Simulation summary

rhombohedral Bi2Se3 [R-3m]
functional: DFT-LDA
volume: 27.3 Å³ per atom
expt.: volume = 28.38 Å³/atom (diffraction)

LaIn2Sn [P4/mmm], +0.5% biaxial strain in the (110) plane
functional: DFT (PBE)
volume: 27.8 Å³ per atom

NbP [I41md], -3% uniaxial strain along [110], other dimensions held
functional: DFT (PBEsol)
lowest optical phonon at the zone centre (negative if imaginary): 191.1 cm⁻¹

AgCl4In [No. 12], +1.5% biaxial strain parallel to (100), zero out-of-plane strain
functional: PBE+D3(BJ)
remark: without LO-TO splitting
highest zone-center phonon: 276 cm⁻¹

F6NaP [No. 225]
functional: DFT (PBEsol)
remark: doubtful
hole mass (harmonic mean over directions): 6.059 m_e

MgO3Si [No. 12]
functional: PET-OMat-S+D3(BJ) (machine-learned potential)
volume: 9.2 Å³ per atom
expt.: MgO3Si (Pbca): volume = 10.42 Å³/atom (diffraction)

BiCuO2 [No. 71]
functional: r2SCAN meta-GGA
hole mass (harmonic mean over directions): 1.381 m_e

NiAs-type CrSb [No. 194], +1.2% isotropic strain within the (10-10) plane
functional: PET-OMat-S (machine-learned potential)
energy relative to the unstrained cell: 2.204 meV/atom
mean in-plane stress, positive in tension: 1.444 GPa

zinc-blende InP [No. 216]
functional: revPBE
volume: 27.0 Å³ per atom
expt.: volume = 25.03 Å³/atom (diffraction)

NaNbSSe [No. 187]
functional: DFT-LDA
volume: 18.2 Å³ per atom

Al3NiO8Sr2 [No. 4]
functional: PBE+U
largest spin moment on one atom: 2.110 μB

Cl4Li2Mn [No. 65]
functional: DFT (PBEsol)
formation energy: -1.53 eV per atom